DFT results

Task: estimate the PBEsol result for CoNiW2P4 in P-3m1.
Answer: calculated bandgap energy 0.00 eV

In the lab, SrZn2N2 (P-3m1) shows a band gap of 1.6 eV (powder).
Task: estimate the HSE06 result for SrZn2N2 in P-3m1.
Answer: calculated bandgap energy 1.63 eV

Task: estimate the GW (G₀W₀@r²SCAN) result for normal spinel MgAl₂O₄.
Answer: calculated bandgap energy 8.33 eV

Q: What does HISS give for K2MoCl4Br2 in I4/mmm?
A: The calculated bandgap energy is 2.20 eV.

Task: estimate the HISS result for TaNb₂Mn in Immm.
Answer: calculated bandgap energy 0.00 eV

Q: What does HISS give for Au2SiS3 in Cmc21 (on the lattice of Ag2SiS3)?
A: The calculated bandgap energy is 2.49 eV.

In the lab, unstrained NiSi (Pnma) shows a band gap of 0 eV (a metal, no gap).
Q: What does HSE06 give for NiSi in Pmmn (under +1.5% shear between [010] and [100])?
A: The calculated bandgap energy is 0.00 eV.

Q: What does LDA give for MnCo in Cmmm (remark: not the ground state)?
A: The calculated bandgap energy is 0.00 eV.

Task: estimate the TASK result for FeCo4Pd in P3m1.
Answer: calculated bandgap energy 0.00 eV

Q: What does HSE06 give for CdBi2Te2Se2 in C2?
A: The calculated bandgap energy is 0.55 eV.

Q: What does optPBE-vdW give for ordered Cd₀.₇₅Zn₀.₂₅Pt in I4/mmm?
A: The calculated bandgap energy is 0.00 eV.

Q: What does PBEsol+DMFT give for Zr₂Hf₂CoIrSi₄ in C222 (fixed Zr₂Ta₂CoIrSi₄ cell)?
A: The calculated bandgap energy is 0.00 eV.

Task: estimate the DD-r²SCANH result for Ba₂Al₂Se₅ in P3̄m1.
Answer: calculated bandgap energy 3.15 eV

Q: What does DD-RSH-CAM give for CB₄Cl₆O in R3m (at 1.5 gigapascals)?
A: The calculated bandgap energy is 7.12 eV.

Task: estimate the rev-vdW-DF2 result for Y₆LuScO₂ in Fm3̄m.
Answer: calculated bandgap energy 0.00 eV

Task: estimate the r²SCAN result for OsHI₆ in C2/m (at 2 gigapascals).
Answer: calculated bandgap energy 0.00 eV

Task: estimate the HSE06@PBE result for GaB₂N₂P in I4̄m2 (+2.4% biaxial (001) strain at constant perpendicular cell length).
Answer: calculated bandgap energy 1.90 eV

Task: estimate the evGW@r²SCAN result for TiPt₂Se₅Te in Cm (fixed ZrPt₂Se₅Te cell).
Answer: calculated bandgap energy 1.06 eV

Q: What does HSE06 give for Cs2SiP2 in Ibam?
A: The calculated bandgap energy is 2.02 eV.

Task: estimate the HISS result for KAuC₂ in P4₂/mmc (-1.2% equibiaxial strain in (001)).
Answer: calculated bandgap energy 3.10 eV

Task: estimate the HSE06 result for LaRuNiP₂ in I4̄m2.
Answer: calculated bandgap energy 0.00 eV

Q: What does HSE06+D3(BJ) give for TeSe2 in C2?
A: The calculated bandgap energy is 1.21 eV.

Task: estimate the HSE06 result for CsRbCdZn₂O₄ in Cm.
Answer: calculated bandgap energy 2.58 eV

When HfSiO4 (amorphous) is measured, the band gap is 6.0 eV.
Task: estimate the r²SCAN+D3(BJ) result for HfSiO4 in I41/amd.
Answer: calculated bandgap energy 6.03 eV